Computed values

Formula  Space group  Case  measured  Theory  Remark  Result
intermetallic VAu  Pm$\bar{3}$m, no. 221  -  -  PET-OMat-S (machine-learned potential)  without LO-TO splitting  top zone-centre optical mode 159 cm⁻¹
potassium thallium iodide KTlI$_{2}$  R$\bar{3}$m, no. 166  at 6 GPa  -  vdW-DF-cx  doubtful: it relaxed to a cell whose proportions differ from the given one's by over 8%  V/N 34 Å^3/atom
C12H10CuN12  P-1  -  -  rVV10  doubtful  directionally averaged hole effective mass (harmonic mean) 4.398 m₀
Hg$_{6}$S$_{3}$Se$_{2}$Te  R3m, no. 160  -  -  Stillinger-Weber (force field)  -  lowest ω$_{opt}$(Γ) (< 0 if imaginary) 22.17 cm⁻¹
Fe  Fm-3m  -  Fe (γ (fcc)): ordered moment 0.7 μB (for Fe, precipitates in fcc copper, 1.5-4.6 K, neutron diffraction)  r²SCAN  doubtful  single-crystal elastic constant C11 92.21 GPa; single-crystal elastic constant C12 189.5 GPa; single-crystal elastic constant C44 67.18 GPa; maximum local spin moment 2.877 μ_B
NiAs-type vanadium monosulfide  P6$_{3}$/mmc, no. 194  at 5 GPa  -  vdW-DF3-opt1  -  N(E) within ~0.2 eV of E$_{F}$ 0.712 states/eV per atom; average band velocity magnitude at E$_{F}$ 3.779 10⁵ m/s
zirconium titanium selenide Zr$_{4}$TiSe$_{5}$  C2/m, no. 12  -  -  r²SCAN  -  N(E) within ~0.2 eV of E$_{F}$ 0.505 states/eV per atom
Pt3GeS4  Pmm2  -  -  N12  -  N(E) within ~0.2 eV of E$_{F}$ 0.522 states/eV per atom
K$_{2}$H$_{4}$CoTe$_{2}$O$_{10}$  P$\bar{1}$, no. 2  -  -  GGA-PBEsol  -  formation enthalpy -1.2 eV atom⁻¹
Na2BaSrB2O6  Cm  -  -  HSE06+BSE  -  ground-state direct-exciton binding energy 0.783 eV; refractive index n at 589 nm with electron-hole interaction 1.808
GaAlBAs$_{3}$  Cm, no. 8  -  -  SCAN  -  directionally averaged hole effective mass (harmonic mean) 0.193 m₀
intermetallic Mn$_{2}$Fe$_{5}$Ga  I4/mmm, no. 139  -  -  GGA-PBEsol  -  lowest ω$_{opt}$(Γ) (< 0 if imaginary) 168.6 cm⁻¹
Ag$_{2}$MnSiSe$_{4}$  I$\bar{4}$, no. 82  on the lattice of Na2MnSiSe4  -  GGA-PBEsol  doubtful: it relaxed to a cell whose proportions differ from the given one's by over 8%  maximum local spin moment 4.122 μ_B
SnGe$_{4}$Si$_{7}$  P3m1, no. 156  +3% biaxial strain in the (0001) plane  -  GFN1-xTB (tight binding)  -  strain energy per atom 18.76 meV/atom; half-trace of the in-plane stress tensor (compression negative) 4.011 GPa
chromium gallium selenide CrGaSe$_{3}$  P2$_{1}$/m, no. 11  no spin  CrGaSe3 (Pnma): volume 23.41 Å³/atom (diffraction)  rev-vdW-DF2  -  V/N 20 Å^3/atom
LaGeBi$_{2}$  P4/mmm, no. 123  -  -  r²SCAN+rVV10  -  V/N 28 Å^3/atom
intermetallic WFe$_{2}$Ni  P4/mmm, no. 123  -1.6% biaxial strain in the (001) plane  -  GGA-PBEsol  -  orbital moment m$_{orb}$ of the most strongly magnetic element 0.035 μ_B; strain energy per atom 6.666 meV/atom; half-trace of the in-plane stress tensor (compression negative) -6.332 GPa
copper cadmium tin telluride Cu$_{2}$CdSnTe$_{4}$  I$\bar{4}$2m, no. 121  -1.5% uniaxial strain along [100]  -  SOGGA  -  V/N 29 Å^3/atom
tantalum iron silver oxide TaFeAgO$_{6}$  P312, no. 149  -  -  rMS-RPBEl  -  computed band-gap energy 0.0 eV
C$_{25}$H$_{23}$NS  C2, no. 5  -  -  rVV10  -  directionally averaged hole effective mass (harmonic mean) 4.514 m₀
ferruccite (NaBF4)  Cmcm  +2.4% uniaxial strain along [001]  unstrained NaBF4 (Cmcm): refractive index 1.301 (at 589 nm, least principal value, optical mineralogy)  GGA-PBEsol  -  lowest ω$_{opt}$(Γ) (< 0 if imaginary) 50.41 cm⁻¹; one-third of the trace of the high-frequency dielectric tensor 1.774; direction-averaged n(0) 1.332
intermetallic Ni$_{5}$ZnAl$_{2}$  Cmmm, no. 65  -  -  GGA-PBEsol  -  formation enthalpy -0.5 eV atom⁻¹
Pb$_{3}$STe$_{2}$  P3m1, no. 156  -  -  PBEsol+D3(BJ)  -  directionally averaged hole effective mass (harmonic mean) 0.339 m₀
TiP$_{2}$O$_{6}$F$_{2}$  P$\bar{3}$, no. 147  -  -  HSE06+BSE  -  ground-state direct-exciton binding energy 1.595 eV; first bright exciton energy E$_{X}$ 3.610 eV; refractive index n at 589 nm with electron-hole interaction 1.884